DFT results

Formula  Space group  System  Method  Remark  Result  experiment
Co14FeGe  P4/mmm  neutral V_Co (site 2 of 5), 32-atom supercell  HSE06 hybrid DFT  -  net spin moment of the cell 56.69 μB; largest spin moment on one atom 3.340 μB  -
PbAgBr3  Pm  neutral V_Br (site 1 of 3), 35-atom supercell  r2SCAN meta-GGA  -  net spin moment of the cell 1 μB; largest spin moment on one atom 0.192 μB  -
SrCa2Pt  Pnma  neutral Ca interstitial, 32-atom cell  BLYP  doubtful: a missing or small moment may come from starting with too little spin, or none  net spin moment of the cell 0.000 μB; largest spin moment on one atom 0.000 μB  -
K4H3F  Pm-3m  S substituting for F, 1 in 4  r2SCAN meta-GGA  -  net spin moment of the cell 0.998 μB; largest spin moment on one atom 0.353 μB  -
Co5Nb4Sb5  I-4  Ti_Nb, site fraction 1/8  HSE06 hybrid DFT  doubtful  net spin moment of the cell 0.000 μB; largest spin moment on one atom 0.002 μB  -
Li2PtF6  P42/mnm  neutral H interstitial, 36-atom cell  DFT (PBEsol)  -  net spin moment of the cell 1 μB; largest spin moment on one atom 0.283 μB  -
stannite CZTS  -  Nb_Sn, site fraction 1/4  r2SCAN+rVV10  -  net spin moment of the cell 0.969 μB; largest spin moment on one atom 0.645 μB  -
GaCuSiO4  I212121  neutral V_Cu, 28-atom supercell  r2SCAN+rVV10  -  net spin moment of the cell 1 μB; largest spin moment on one atom 0.300 μB  -
Sn5Si7  Pmm2  neutral V_Si (site 4 of 7), 24-atom supercell  r2SCAN meta-GGA  doubtful  net spin moment of the cell 0.111 μB; largest spin moment on one atom 0.017 μB  -
reidite (zirconium silicate)  I41/a  Cu_Zr, site fraction 1/8  DFT (PBEsol)  -  net spin moment of the cell 3 μB; largest spin moment on one atom 0.892 μB  -
red lead (Pb3O4)  -  Cr_Pb (6-fold site), site fraction 1/12  r2SCAN+rVV10  -  net spin moment of the cell 2 μB; largest spin moment on one atom 1.830 μB  -
scheelite-type lutetium phosphate  -  Ba_Lu, site fraction 1/4  r2SCAN+D3(BJ)-ATM  -  net spin moment of the cell 1 μB; largest spin moment on one atom 0.275 μB  -
Zn2BeMgO4  I-42m  Au_Mg, site fraction 1/4  TASK  -  net spin moment of the cell 0.941 μB; largest spin moment on one atom 0.313 μB  -
scheelite-type lutetium orthovanadate  -  Sr_V, site fraction 1/8  BEEF-vdW  -  net spin moment of the cell 2.998 μB; largest spin moment on one atom 0.413 μB  -
Nb2Cs5S4Br9  Immm  neutral Nb_i, 40-atom supercell  vdW-DF2  -  net spin moment of the cell 1 μB; largest spin moment on one atom 0.317 μB  -
Ca2MgSe3  Immm  As substituting for Se (site 2 of 2), 1 in 15  TASK  -  net spin moment of the cell 1 μB; largest spin moment on one atom 0.340 μB  -
ordered Sr0.25Ca0.75O  Pm-3m  Ag_Sr, site fraction 1/4  PBEsol+SOC  -  net spin moment of the cell 0.995 μB; largest spin moment on one atom 0.325 μB; largest orbital moment on one atom, in size 0.058 μB  -
MoW3S2Se4Te2  P3m1  As_Se (site 3 of 4), site fraction 1/12  r2SCAN+D3(BJ)  doubtful  net spin moment of the cell 0.147 μB; largest spin moment on one atom 0.023 μB  -
columbite titanium dioxide  -  In_Ti, site fraction 1/16  r2SCAN meta-GGA  -  net spin moment of the cell 0.950 μB; largest spin moment on one atom 0.087 μB  -
hcp nickel  P63/mmc  -  r2SCAN meta-GGA  -  net spin moment of the cell 23.98 μB; largest spin moment on one atom 0.684 μB  Ni (Fm-3m): ordered moment 0.62 μB (for Ni, neutron scattering)
PdCaF4  I4/mcm  Bi_Ca, site fraction 1/4  vdW-DF-C09  -  net spin moment of the cell 0.926 μB; largest spin moment on one atom 0.227 μB  -
BiFeO4  Cmmm  neutral V_O (4-fold site), 24-atom supercell  OFR2  doubtful: a label or description may not fit the structure that was computed  net spin moment of the cell 18.46 μB  -
Al3As2Sb  P63mc  Sn substituting for As (site 1 of 2), 1 in 16  r2SCAN meta-GGA  doubtful: the moment doesn't fit the electron count, so bands are partly filled on this k-mesh  net spin moment of the cell 0.554 μB; largest spin moment on one atom 0.055 μB  -
ordered InP0.875Sb0.125  R3m  neutral V_In (site 1 of 8), 48-atom supercell  r2SCAN+D3(BJ)-ATM  doubtful: the moment doesn't fit the electron count, so bands are partly filled on this k-mesh  net spin moment of the cell 2.111 μB; largest spin moment on one atom 0.437 μB  -